Within GW (G0W0 from PBEsol), InYF6 (P4/mmm) is found to have a calculated band gap of 8.31 eV.
A two-dimensional crystal of MoO3 (molybdenum trioxide) (+2% biaxial strain in its plane) was studied in DFT-r2SCAN, where its electron affinity (EA) equals 6.52 eV.
Gd2O2Se (gadolinium oxyselenide) (P-3m1) (+1.5% uniaxial strain along [0001]) was studied in SevenNet-l3i5+D3(BJ) (machine-learned potential) (remark: without LO-TO splitting), where its highest Γ-point phonon frequency equals 407 cm-1.
Within rSCAN, YB12 (yttrium dodecaboride) (Fm-3m) (on the lattice of ZrB12) (remark: doubtful) is found to have a DOS within ~0.4 eV of EF of 0.070 states/eV per atom.
PdCo5 (P-6m2) was studied in AM05, where its volume per atom equals 11.2 A^3/atom.
Within SevenNet-l3i5+D3(BJ) (machine-learned potential), K2ClBr (R-3m) is found to have a volume per atom of 32.9 A^3/atom.
NiCo2Cu (R-3m) was studied in DFT-PBE, where its mass per unit volume equals 8.940 g/cm3, its ⟨dNN⟩ equals 2.485 Å, its a equals 2.490 Å, its lattice parameter c equals 24.93 Å and its mean Cu-site bond distance (CN = 12) equals 2.529 Å.
Within PBE+D3(BJ), SnZrSSe3 (Pm) is found to have a formation energy from the elements of -0.86 eV atom⁻¹.
Fe6LiP4 (P-6m2) was studied in DFT-r2SCAN (remark: doubtful), where its formation energy from the elements equals -0.38 eV atom⁻¹.
CdGeP2 (cadmium germanium phosphide) (R3m) (-1.5% biaxial strain in the (0001) plane) was studied in DFT (LDA) (remark: doubtful), where its ⟨vF⟩ equals 3.862 10⁵ m/s.
Within MACE-MPA-0 (machine-learned potential), LaLuO3 (lanthanum lutetium oxide) (P3m1) is found to have an elastic modulus C11 of 169.3 GPa, an elastic modulus C12 of 150.2 GPa, an elastic modulus C13 of 74.79 GPa, an elastic modulus C33 of 147.2 GPa and an elastic modulus C44 of 49.54 GPa.
Within optB88-vdW, Sn2CGe (Pm) (at 12 GPa) is found to have a DOS within ~0.2 eV of EF of 0.380 states/eV per atom.
Within PBE+D3, AsF5 (I4/m) (remark: doubtful: it relaxed to a cell whose proportions differ from the given one's by over 8%) is found to have a volume per atom of 12.3 A^3/atom. When AsF5 (P63/mmc) is measured, the volume is 15.42 Å³/atom (diffraction).
Within rev-vdW-DF2, Ge2BiSbTe5 (R3m) (at 3 GPa) is found to have a volume per atom of 29.1 A^3/atom.
Within PET-MAD-S 1.6 (machine-learned potential), klockmannite copper(II) selenide is found to have a volume per atom of 19.9 A^3/atom. Experiment gives CuSe (P63/mmc) a volume of 19.31 Å³/atom (diffraction).
Within DFT-PBE, Co3PdGeSi3 (R3) (-2.4% uniaxial strain along [0001]) is found to have a DOS within ~0.2 eV of EF of 0.431 states/eV per atom, an E_strained − E_unstrained of 4.986 meV/atom and a uniaxial stress σ (positive in tension) of -5.699 GPa.
Within DFT-PBE, TiC3O8 (Cmmm) (remark: doubtful) is found to have an electron band mass of 1.20 m_0.
BiNiSc (F-43m) (on the lattice of ScNiSb) was studied in DFT-r2SCAN (remark: without LO-TO splitting), where its highest Γ-point phonon frequency equals 249 cm-1.
Within PET-MAD-S 1.6 (machine-learned potential), Al2AsSb (P-4m2) is found to have an isotropic shear modulus μ (Hill approximation) of 33.06 GPa, a Hill-averaged Young's modulus of 83.36 GPa, an elastic modulus C11 of 106.7 GPa, an elastic modulus C12 of 23.12 GPa, an elastic modulus C13 of 43.39 GPa and an elastic modulus C33 of 89.28 GPa.
spinel cadmium chromite was studied in PBE+U, where its calculated lowest unoccupied minus highest occupied band energy on the Brillouin-zone sampling grid (can exceed the band gap, 0 if smaller than 0.1 eV) equals 2.56 eV.
Within PET-OMAD-S (machine-learned potential), Zr2HfO6 (Immm) (at 1.5 GPa) is found to have a volume per atom of 10.7 A^3/atom.
Zn3MgO4 (Cc) was studied in SevenNet-0 (machine-learned potential), where its volume per atom equals 12.4 A^3/atom.
Within SCAN, infinite-layer FeCaO2 (P4/mmm) is found to have a calculated band gap of 0.00 eV.
Within DFT-r2SCAN, ZrHfGe2O8 (I-4) (-1% biaxial strain in the (001) plane) is found to have an out-of-plane strain ε⊥ for the (001) orientation of 0.879 %.